Simulation summary

Task: estimate the HSE06 result for the (100) surface plane of Pb₄S₃Se (Pmmn, no. 59) (8.4 Å thick layer).
Answer: calculated direct band gap 1.967 eV

Q: What does HSEsol give for the (100) surface of BaHAt (P4/nmm) (7.1 Å film)?
A: The calculated direct band gap is 3.738 eV.

Q: What does r²SCAN give for Al₄PAsSb₂ (Cm, no. 8)?
A: The calculated direct band gap is 1.343 eV.

Task: estimate the HSE06+D3(BJ) result for a sheet of MgV2O2F8 (C2/m) (2 layers).
Answer: calculated direct band gap 5.454 eV

Task: estimate the HSEsol result for the (001) surface plane of SiN₂ (Pa-3, no. 205) (4.4 Å thick layer).
Answer: calculated direct band gap 4.400 eV

Q: What does HISS give for Sb₆SSe₃Te₅ (Cm, no. 8)?
A: The calculated direct band gap is 0.587 eV and the harmonic mean of the directional hole effective masses is 0.239 m0.

Task: estimate the HISS result for the (100) surface plane of Ba₂ZnBi₂ (Cmc2₁, no. 36) (9.7 Å thick layer).
Answer: calculated direct band gap 0.938 eV

Task: estimate the HISS result for an ultrathin sheet of LiTlCl₄ (C2/m, no. 12) (N = 2 layers).
Answer: calculated direct band gap 4.034 eV

Q: What does HSE12+SOC give for Sn₅S₈Se₂ (C2/m, no. 12)?
A: The calculated direct band gap is 2.001 eV.

Q: What does HISS give for the (001) surface plane of CsHgBrI₂ (P2₁/m, no. 11) (8.2 Å thick layer)?
A: The calculated direct band gap is 3.885 eV.

Q: What does HSE06 give for Al5P2As2Sb (Cm)?
A: The calculated direct band gap is 1.632 eV.

Task: estimate the HSE06 result for a (010)-oriented slab of TlCdSb (approximately 10 Å thick, with Na on the outermost Tl sites).
Answer: calculated direct band gap 1.159 eV

Q: What does PBEsol give for the (100) surface plane of RbNa₂TaSe₄ (I-42m, no. 121) (11.3 Å thick layer)?
A: The calculated direct band gap is 1.916 eV.

Q: What does HSE06 give for the (11-20) surface plane of AgInSe₂ (R3m, no. 160) (4.3 Å thick layer)?
A: The calculated direct band gap is 2.808 eV.
In the lab, bulk AgInSe2 (chalcopyrite, I-42d) shows a band gap of 1.24 eV.

Task: estimate the HSE06 result for the (100) surface plane of RbNaO (P4/nmm, no. 129) (8.1 Å thick layer).
Answer: calculated direct band gap 1.637 eV

Q: What does TASK give for the (001) surface plane of SrBiBS₄ (C2/m, no. 12) (14.6 Å thick layer)?
A: The calculated direct band gap is 3.062 eV.

Q: What does r2SCAN+D3(BJ) give for an ultrathin sheet of InGa₅Te₄S₂ (Cm, no. 8) (1L nanosheet)?
A: The calculated direct band gap is 1.929 eV.

Task: estimate the r2SCAN+SOC result for YScIn2N4 (P4mm).
Answer: calculated direct band gap 1.026 eV

Task: estimate the sX-LDA result for BiNbO4 (Cmc21).
Answer: calculated direct band gap 3.715 eV
In experiments on BiNbO4 (P-1), the optical gap is 3.36 eV (at an unstated temperature, by diffuse reflectance, on a polycrystal).

Task: estimate the TM result for the (100) surface plane of Li₂TlAsS₄ (I-42m, no. 121) (6.6 Å thick layer).
Answer: calculated direct band gap 2.248 eV

Q: What does HSE12s+SOC give for the (100) surface plane of BaCaZnP₂ (Cmc2₁, no. 36) (8.3 Å thick layer)?
A: The calculated direct band gap is 1.401 eV.

Q: What does HISS+SOC give for a sheet of RhSbSe4 (C2/m) (1 layer)?
A: The calculated direct band gap is 1.760 eV.

Task: estimate the HSE06 result for the (010) surface of In2GaP2Sb (Cm) (4.2 Å film).
Answer: calculated direct band gap 2.244 eV

Task: estimate the HSE06 result for the (010) surface plane of Ag₂HgSnS₃Te (Cm, no. 8) (12.3 Å thick layer).
Answer: calculated direct band gap 1.692 eV

Task: estimate the HISS result for an ultrathin sheet of ZrTi₂Sn₂Se₁₀ (C2/m, no. 12) (N = 2 layers).
Answer: calculated direct band gap 1.277 eV

Q: What does HSEsol give for an ultrathin sheet of CaI₂ (R-3m, no. 166) (N = 2 layers)?
A: The calculated direct band gap is 5.380 eV.

Q: What does PBEsol give for a sheet of Hf5S7Se3 (Cm) (2 layers)?
A: The calculated direct band gap is 0.837 eV.

Q: What does PBEsol give for the (010) surface plane of In₂PSb (Cm, no. 8) (4.4 Å thick layer)?
A: The calculated direct band gap is 1.590 eV.

Q: What does sX-LDA give for the (101) surface plane of AgTlI₂ (I4/mcm, no. 140) (11.1 Å thick layer)?
A: The calculated direct band gap is 2.612 eV.

Q: What does HSE06@PBE give for the (110) surface plane of pyrite-type MgTe₂ (12.4 Å thick layer)?
A: The calculated direct band gap is 1.688 eV.

Q: What does HISS give for the (110) surface plane of RbK₂P (Fm-3m, no. 225) (8.4 Å thick layer)?
A: The calculated direct band gap is 0.718 eV.

Task: estimate the r²SCAN result for the (010) surface plane of Cd₄HgSeTe₄ (Cm, no. 8) (9.1 Å thick layer).
Answer: calculated direct band gap 1.603 eV